Computed values

[DFT-PBE] ZrSSe in C2/m: calculated band gap = 0.45 eV [expt.: ZrSSe (alloy, P-3m1): band gap = 1.32 eV (optical absorption)]
[DFT (LDA)] YAl₂N₃(110) slab in Cmc2₁, 15.0-Å-thick slab: calculated band gap = 2.18 eV
[DFT-PBE] PtPd3Si3Ge in Cc: calculated band gap = 0.00 eV
[DFT (LDA)] CoAuCuIn in F4̄3m: calculated band gap = 0.00 eV
[PBE+D3] CsKTe3 in Cmc21, (110) surface, 13.9 Å film: calculated band gap = 0.67 eV
[hybrid DFT (HSE06)] CsI₃(010) slab in Pnma, 10.2-Å-thick slab: calculated band gap = 2.64 eV [expt.: bulk CsI3 (Pnma): band gap = 1.79 eV (single crystal)]
[DFT-PBEsol] CsAsF₆(112̄0) slab in R3̄, 3.7-Å-thick slab: calculated band gap = 5.00 eV
[HSE06@PBE] MgO in F-43m: calculated band gap = 5.08 eV [expt.: MgO (rock-salt, Fm-3m): band gap = 7.8 eV (approximate)]
[PW91] TaNbN₂ in P6̄m2: calculated band gap = 0.00 eV
[DFT-PBE] ZrHfN₂(110) slab in P4/mmm, 4.5-Å-thick slab: calculated band gap = 0.00 eV
[HSE06@PBE] Si-I(001) slab, d_slab = 20.4 Å, hydrogen termination: calculated band gap = 1.43 eV [expt.: bulk Si (diamond structure, Fd-3m): band gap = 1.1 eV (0 K)]
[DFT-PBE] CaC2-type LaC₂(110) slab, 16.8-Å-thick slab: calculated band gap = 0.00 eV [expt.: bulk LaC2 (I4/mmm): band gap = 0 eV (a metal, no gap)]
[PW91] orthorhombic InS: calculated band gap = 0.88 eV [expt.: band gap = 2.11 eV (orthorhombic, single crystal, 10 K, optical absorption)]
[r2SCANh] cubic vacancy-ordered double perovskite Rb₂SnI₆: calculated band gap = 0.67 eV
[PBEsol0] Bi₂O₂Se in Fmmm: calculated band gap = 1.77 eV
[DFT-PBE] Sn₂SSe(100) slab in Pmn2₁, 4.1-Å-thick slab: calculated band gap = 0.89 eV
[WC] OsRuAl₄(100) slab in C2/m, 4.2-Å-thick slab: calculated band gap = 0.00 eV
[PW91] tetragonal NiZn: calculated band gap = 0.00 eV
[rSCAN] zinc-blende CdO(110) slab, 9.0-Å-thick slab: calculated band gap = 0.74 eV [expt.: bulk CdO (phase not stated): band gap = 0.84 eV (100 K, indirect, thermoreflectance)]
[DFT-PBEsol] HfRuB in P6̄2m: calculated band gap = 0.00 eV
[DFT (LDA)] InBAl2P4 in Pmm2: calculated band gap = 0.47 eV
[vdW-DF-C09] cubic perovskite KZnF3 in Pm-3m: calculated band gap = 4.11 eV
[DFT-PBE] PdCdO₃(010) slab in Cc, 21.3-Å-thick slab: calculated band gap = 0.00 eV
[HSE06@PBE] Sn₃GeO₄ in I4mm, two-dimensional crystal, number of layers: 1: calculated band gap = 3.76 eV
[DFT-PBEsol] CoFe, (010)-cut slab, around 10 Å thick, {110} surface in the parent cubic setting, substitutional Ti on the outermost Fe sites (remark: doubtful): calculated band gap = 0.00 eV
[DFT-PBEsol] BaSi, (001)-cut slab, t ≈ 10 Å, outermost Ba atoms replaced with Sr: calculated band gap = 0.00 eV
[DFT (r2SCAN)] BeZn₂Te₃ in Imm2: calculated band gap = 2.40 eV
[DFT (LDA)] antifluorite Li₂Te(111) slab in Fm3̄m, 3.7-Å-thick slab: calculated band gap = 3.20 eV
[DFT (r2SCAN)] SnBi₂Se₂Te₂ in R3m, two-dimensional crystal, number of layers: 1: calculated band gap = 0.42 eV
[DFT-PBE] SnSi₂Ge₃(100) slab in I4̄m2, d_slab = 8.1 Å, hydrogen termination: calculated band gap = 0.96 eV
[GW (G0W0 from PBE)] FeAsS in P2₁/c: calculated band gap = 0.98 eV [expt.: band gap = 0.78 eV]
[PW91] Ti₆GaAl₅(001) slab in C2/m, 17.8-Å-thick slab: calculated band gap = 0.00 eV